Computed values

We ran GGA-PBEsol on Ti3CrCN [Amm2] (spins parallel) and found that its cell parameter a is 2.987 Å, its unit cell dimension b is 6.992 Å, its lattice constant c is 6.668 Å, its D_calc is 5.286 g/cm3 and its average nearest-neighbor distance ⟨d_NN⟩ is 1.995 Å.
We ran DFT-LDA on CsBiSSe [R3m] and found that its volume is 30.5 Å³/atom.
We ran PBEsol+D3 on C6H6BrN [P21/m] (at 1.5 GPa) (remark: doubtful) and found that its electron effective mass is 3.19 m0.
When monoclinic Y4CoCuPd [P2/m, No. 10] is calculated with HSE06 hybrid DFT, the heat of formation is -0.27 eV per atom.
We ran PET-MAD-S 1.6 (machine-learned potential) on orthorhombic Ta3W2Mo3 [Imm2, No. 44] and found that its VRH shear modulus G is 85.31 GPa, its Young's modulus (Voigt–Reuss–Hill average) is 221.5 GPa, its Poisson's ratio (Voigt–Reuss–Hill average) is 0.298, its longitudinal sound velocity v_l (polycrystalline) is 4.446 km/s, its transverse elastic wave velocity in the polycrystal is 2.384 km/s and its Debye temperature from elastic wave velocities is 310.9 K.
We ran HSE06 hybrid DFT on orthorhombic zinc metastannate (ZnSnO3) [Amm2, No. 38] and found that its heat of formation is -1.39 eV per atom.
We ran HSE06+D3 on triclinic C20H14N4 [P-1, No. 2] (under an applied pressure of 6 GPa) and found that its volume is 7.7 Å³/atom. When C20H14N4 (P-1) at ambient pressure is measured, the volume is 10.10 Å³/atom (150 K, diffraction).
When trigonal HfRh2P2 [P-3m1, No. 164] (constrained to the HfCo2P2 lattice) is calculated with DFT-LDA, the D(E) averaged from about 0.2 eV below to about 0.2 eV above E_F is 0.435 states/eV per atom.
We ran MACE-MPA-0 (machine-learned potential) on orthorhombic TaCu2 [Fmmm, No. 69] and found that its volume is 14.1 Å³/atom.
When monoclinic In4N2PSb [Cm, No. 8] is calculated with rev-vdW-DF2, the D(E) averaged from about 0.2 eV below to about 0.2 eV above E_F is 0.222 states/eV per atom.
We ran GW (G₀W₀@HSE06) on Ag3GeF7 [R3m] (+3% uniaxial strain along [11-20], other dimensions held) and found that its calculated direct band gap is 4.087 eV.
When B2 PdAl [Pm-3m, No. 221] (-0.8% isotropic strain within the (001) plane) is calculated with GW (G₀W₀@PBEsol), the D(E) averaged from about 0.2 eV below to about 0.2 eV above E_F is 0.316 states/eV per atom and the mean magnitude of the group velocity on the Fermi surface is 10.36 10⁵ m/s.
We ran DFT-LDA on tetragonal K2MgBr2Cl2 [I4/mmm, No. 139] and found that its volume is 26.4 Å³/atom.
When rhombohedral InAl3P2As2 [R3m, No. 160] is calculated with HSE06 hybrid DFT, the calculated electronic band gap is 2.02 eV.
When Cd2CoPtN [P4/mmm] is calculated with HSEsol, the calculated electronic band gap is 0.00 eV.
We ran GGA-PBEsol on triclinic C24H56BiI9N4 [P-1, No. 2] (uniaxially strained by +1.5% along [010]) and found that its elastic strain energy is 0.021 meV atom⁻¹ and its σ (uniaxial, tension positive) is 0.093 GPa.